Calculated properties

Task: estimate the DFT-PBEsol result for a (010) slab of InGa3N2As2 (Cm, no. 8) (film thickness 5.4 Å).
Answer: surface energy 0.3 J/m^2

Task: estimate the DFT-PBEsol result for AgTlSnF6 (P312, no. 149).
Answer: theoretical largest energy gap near the Fermi level 2.424 eV and theoretical gap between the highest occupied and lowest unoccupied levels 2.424 eV

Q: What does PET-OMAD-S (machine-learned potential) give for Sr4YPt4 (C2/m) (remark: doubtful: it relaxed to a cell whose proportions differ from the given one's by over 8%)?
A: The V/N is 26 Å^3/atom.

Q: What does r2SCAN+SOC give for Ba2Sr3Ca4 (C2/m, no. 12)?
A: The theoretical electronic band gap is 0.0 eV.

Task: estimate the DFT-PBEsol result for Sc2S2Te (Immm, no. 71).
Answer: theoretical electronic band gap 0.5 eV

Task: estimate the HSE06+D3 result for AsP5 (Cm).
Answer: average layer-to-layer distance 5.327 Å

Q: What does DFT-HSE06 give for a (111) slab of Sc6Al2O (Fm-3m, no. 225) (film thickness 20.2 Å)?
A: The near-Fermi-level density of states (DOS, window half-width ≈ 0.2 eV) is 0.796 states/eV per atom.

Task: estimate the evGW0@PBEsol result for Zn5TeS2Se2 (P1, no. 1).
Answer: theoretical electronic band gap 2.8 eV

Task: estimate the PET-MAD-S 1.6 (machine-learned potential) result for a (010) slab of ZrO2 (C2/m, no. 12) (film thickness 16.3 Å).
Answer: surface energy 1.5 J/m^2
Experiment gives ZrO2 (monoclinic, P21/c) a mean surface energy of 1.9 J/m² (surface enthalpy, derived from calorimetric data).

Task: estimate the HISS result for a neutral N interstitial in In3GaAl3N7 (Cm) (42-atom cell).
Answer: theoretical largest energy gap near the Fermi level 2.219 eV, theoretical gap between the highest occupied and lowest unoccupied levels 2.219 eV, total spin magnetic moment of the cell 1 μB and maximum spin magnetic moment on a single atom 0.258 μB

Task: estimate the HISS result for Sr3V2O8 (R-3m, no. 166).
Answer: theoretical largest energy gap near the Fermi level 6.010 eV and theoretical gap between the highest occupied and lowest unoccupied levels 6.010 eV
In the lab, it shows an optical gap of 3.75 eV (powder, diffuse reflectance edge).

Task: estimate the r2SCAN+D3(BJ) result for a neutral S vacancy (site 3 of 5) in Hf4TiS10 (P-3m1) (45-atom cell, from the pure elements).
Answer: E_form 4.5 eV